Calculated properties

We ran r²SCAN+rVV10 shifted to the HSE06 gap on TlIBr in I4/mmm and found that its refractive index at long wavelengths is 2.39, its electronic permittivity is 5.72, its refractive index at 589 nm is 2.67, its birefringence at long wavelengths is 0.891, its birefringence at 589 nm is 1.333 and its onset of direct absorption at 1 per μm is 2.67 eV.
When SnSe<sub>2</sub> in Fd-3m is calculated with r²SCAN+rVV10 shifted to the HSE06 gap, the refractive index at long wavelengths is 2.94, the electronic permittivity is 8.66, the refractive index at 589 nm is 3.36, the onset of direct absorption at 1 per μm is 1.69 eV, the calculated onset above band gap is 0.76 eV and the onset of direct absorption at 10 per μm is 2.68 eV. Experimentally, SnSe2 (P-3m1) has a refractive index of 2.88 (along c) and an electronic permittivity of 10.7 (in the basal plane).
We ran r²SCAN shifted to the HSE06 gap+SOC on FrBiTe<sub>2</sub> in R-3m and found that its refractive index at long wavelengths is 3.60, its electronic permittivity is 12.9, its refractive index at 589 nm is 4.06, its birefringence at long wavelengths is 0.570, its birefringence at 589 nm is 0.088 and its onset of direct absorption at 1 per μm is 1.03 eV.
When FeInCr2O8 in C2/m is calculated with r²SCAN+U shifted to the HSE06 gap, the refractive index at long wavelengths is 3.30, the electronic permittivity is 10.9, the refractive index at 589 nm is 1.43, the birefringence at long wavelengths is 1.026, the birefringence at 589 nm is 0.812 and the onset of direct absorption at 1 per μm is 1.09 eV.
We ran r²SCAN shifted to the HSE06 gap on K2InNpO6 in Fm-3m and found that its refractive index at long wavelengths is 2.08, its electronic permittivity is 4.32, its refractive index at 589 nm is 2.16, its Abbe number is 16, its onset of direct absorption at 1 per μm is 3.79 eV and its calculated onset above band gap is 0.92 eV.
When RbCdScCl<sub>6</sub> in P-31c is calculated with r²SCAN+rVV10 shifted to the HSE06 gap, the refractive index at long wavelengths is 1.69, the electronic permittivity is 2.86, the refractive index at 589 nm is 1.72, the birefringence at long wavelengths is 0.018, the birefringence at 589 nm is 0.021 and the Abbe number is 34.
When CaGa2O4 in Pna21 is calculated with r²SCAN shifted to the HSE06 gap, the refractive index at long wavelengths is 1.77, the electronic permittivity is 3.12, the refractive index at 589 nm is 1.79, the birefringence at long wavelengths is 0.027, the birefringence at 589 nm is 0.028 and the Abbe number is 42. Experimentally, CaGa2O4 (phase not stated) has a refractive index of 1.778 (at 589 nm, greatest principal value).
We ran r²SCAN shifted to the HSE06 gap on Na<sub>2</sub>PaUS<sub>6</sub> in P2<sub>1</sub>/c and found that its refractive index at long wavelengths is 2.60, its electronic permittivity is 6.74, its refractive index at 589 nm is 2.96, its birefringence at long wavelengths is 0.048, its birefringence at 589 nm is 0.081 and its onset of direct absorption at 1 per μm is 2.53 eV.
We ran r²SCAN shifted to the HSE06 gap on SrZnAsO in P-3m1 and found that its refractive index at long wavelengths is 2.61, its electronic permittivity is 6.81, its refractive index at 589 nm is 2.93, its birefringence at long wavelengths is 0.172, its birefringence at 589 nm is 0.409 and its onset of direct absorption at 1 per μm is 2.24 eV.
We ran r²SCAN shifted to the HSE06 gap on In2Mo3O12 in Pbcn and found that its refractive index at long wavelengths is 1.82, its electronic permittivity is 3.30, its refractive index at 589 nm is 1.85, its birefringence at long wavelengths is 0.008, its birefringence at 589 nm is 0.009 and its Abbe number is 30.
We ran r²SCAN+rVV10 shifted to the HSE06 gap on LuAgP2S6 in P-31c and found that its refractive index at long wavelengths is 2.43, its electronic permittivity is 5.89, its refractive index at 589 nm is 2.55, its birefringence at long wavelengths is 0.231, its birefringence at 589 nm is 0.272 and its Abbe number is 15.
When Tl<sub>2</sub>MnTi<sub>2</sub>Se<sub>6</sub> in C2/m is calculated with r²SCAN+rVV10 shifted to the HSE06 gap, the refractive index at long wavelengths is 3.72, the electronic permittivity is 13.8, the refractive index at 589 nm is 3.25, the birefringence at long wavelengths is 0.307, the birefringence at 589 nm is 0.176 and the onset of direct absorption at 1 per μm is 0.99 eV.
We ran r²SCAN shifted to the HSE06 gap on V<sub>2</sub>O<sub>3</sub>(SeO<sub>4</sub>)<sub>2</sub> in C2/c and found that its refractive index at long wavelengths is 2.03, its electronic permittivity is 4.11, its refractive index at 589 nm is 2.10, its birefringence at long wavelengths is 0.143, its birefringence at 589 nm is 0.192 and its Abbe number is 18.
When Rb2BrF6 in C2/m is calculated with r²SCAN shifted to the HSE06 gap, the refractive index at long wavelengths is 1.77, the electronic permittivity is 3.13, the refractive index at 589 nm is 1.93, the birefringence at long wavelengths is 0.305, the birefringence at 589 nm is 0.603 and the onset of direct absorption at 1 per μm is 2.35 eV.
We ran r²SCAN+rVV10 shifted to the HSE06 gap on C<sub>36</sub>H<sub>34</sub>N<sub>2</sub>NiO<sub>6</sub> in P-1 and found that its refractive index at long wavelengths is 1.83, its electronic permittivity is 3.36, its refractive index at 589 nm is 1.95, its birefringence at long wavelengths is 0.340, its birefringence at 589 nm is 0.538 and its Abbe number is 6.1.
We ran r²SCAN+rVV10 shifted to the HSE06 gap on Cs3Na3MgBr8 in R-3m and found that its refractive index at long wavelengths is 1.67, its electronic permittivity is 2.78, its refractive index at 589 nm is 1.69, its birefringence at long wavelengths is 0.024, its birefringence at 589 nm is 0.027 and its Abbe number is 37.